{"formula": "SrAuSn2", "sg": "Cmcm, No. 63", "case": "-2% uniaxial strain along [100]", "xc": "DFT (PBEsol)", "electronic density of states near the Fermi level (within about 0.2 eV) [states/eV per atom]": 0.341, "strain energy [meV atom⁻¹]": 1.317, "uniaxial stress σ (positive in tension) [GPa]": -0.715}
{"formula": "Ag5Li3", "sg": "P4/mmm", "case": "+1% biaxial strain in the (110) plane", "xc": "r²SCAN+D3(BJ)", "electronic density of states near the Fermi level (within about 0.2 eV) [states/eV per atom]": 0.316, "strain energy [meV atom⁻¹]": 0.431, "mean biaxial stress (tension positive) [GPa]": 0.347}
{"formula": "HfAgSi2", "sg": "P4/nmm, No. 129", "xc": "DFT (PBEsol)", "electronic density of states near the Fermi level (within about 0.2 eV) [states/eV per atom]": 0.385, "shear modulus (VRH average) [GPa]": 76.81, "E_VRH [GPa]": 193.9, "C11 [GPa]": 226.6, "C12 [GPa]": 122.3, "C13 [GPa]": 88.74}
{"formula": "L10 CoPt", "sg": "P4/mmm, No. 123", "case": "+1.12% shear strain between [100] and [001]", "xc": "r²SCAN+SOC", "electronic density of states near the Fermi level (within about 0.2 eV) [states/eV per atom]": 0.785, "maximum spin magnetic moment on a single atom [μ_B]": 2.144, "largest magnitude of the atomic orbital moment μ_L [μ_B]": 0.073, "expt.": "CoPt (P4/mmm): ordered moment 1.7 μB (for Co, on a powder)"}
{"formula": "Nb2N", "sg": "P42/mnm, No. 136", "xc": "DFT-LDA", "electronic density of states near the Fermi level (within about 0.2 eV) [states/eV per atom]": 0.724}
{"formula": "Pd6BBi2", "sg": "Fm-3m, No. 225", "xc": "hybrid DFT (HSE06)", "electronic density of states near the Fermi level (within about 0.2 eV) [states/eV per atom]": 0.330}
{"formula": "CuPt2AgAl4", "sg": "Cmmm, No. 65", "case": "on the lattice of CuPt2NiAl4", "xc": "DFT (PBEsol)", "electronic density of states near the Fermi level (within about 0.2 eV) [states/eV per atom]": 0.232}
{"formula": "GaSb", "sg": "P2/m, No. 10", "xc": "mBEEF", "electronic density of states near the Fermi level (within about 0.2 eV) [states/eV per atom]": 0.433, "avg. Fermi velocity v_F [10⁵ m/s]": 12.12}
{"formula": "TaNb2C", "sg": "Cmmm, No. 65", "xc": "DFT (r2SCAN)", "electronic density of states near the Fermi level (within about 0.2 eV) [states/eV per atom]": 0.490, "avg. Fermi velocity v_F [10⁵ m/s]": 4.208}
{"formula": "Ta2W3N5", "sg": "Amm2, No. 38", "xc": "v2-sregTM", "electronic density of states near the Fermi level (within about 0.2 eV) [states/eV per atom]": 0.387}
{"formula": "TcF6", "sg": "R-3, No. 148", "case": "at 4 GPa", "xc": "DFT-LDA", "electronic density of states near the Fermi level (within about 0.2 eV) [states/eV per atom]": 1.476}
{"formula": "Cr2TaHfC4", "sg": "P2/m, No. 10", "xc": "hybrid DFT (HSE06)", "remark": "not the ground state", "electronic density of states near the Fermi level (within about 0.2 eV) [states/eV per atom]": 0.224, "spin polarization near the Fermi level [%]": 60.72, "shear modulus (VRH average) [GPa]": 192.6, "E_VRH [GPa]": 459.9, "maximum spin magnetic moment on a single atom [μ_B]": 2.546, "Poisson's ratio from the Hill-averaged bulk and shear moduli": 0.194}
{"formula": "HfZr2STe5", "sg": "Cm, No. 8", "case": "+1% biaxial strain in the (001) plane, other dimensions held", "xc": "DFT-LDA", "electronic density of states near the Fermi level (within about 0.2 eV) [states/eV per atom]": 0.236}
{"formula": "TaMnCu6", "sg": "P4/mmm, No. 123", "case": "on the lattice of TaMnNi6", "xc": "DFT (PBEsol)", "electronic density of states near the Fermi level (within about 0.2 eV) [states/eV per atom]": 1.003, "spin polarization near the Fermi level [%]": -34.48, "maximum spin magnetic moment on a single atom [μ_B]": 3.387, "local orbital moment on the most magnetic species [μ_B]": 0.012}
{"formula": "MoGa", "sg": "I41/amd, No. 141", "xc": "DFT (r2SCAN)", "electronic density of states near the Fermi level (within about 0.2 eV) [states/eV per atom]": 0.565}
{"formula": "TiNbMoCo", "sg": "Imm2, No. 44", "xc": "DFT (PBEsol)", "electronic density of states near the Fermi level (within about 0.2 eV) [states/eV per atom]": 1.147, "avg. Fermi velocity v_F [10⁵ m/s]": 2.869, "shear modulus (VRH average) [GPa]": 64.14, "E_VRH [GPa]": 174.1, "Poisson's ratio from the Hill-averaged bulk and shear moduli": 0.357, "polycrystalline P-wave velocity [km s⁻¹]": 5.864}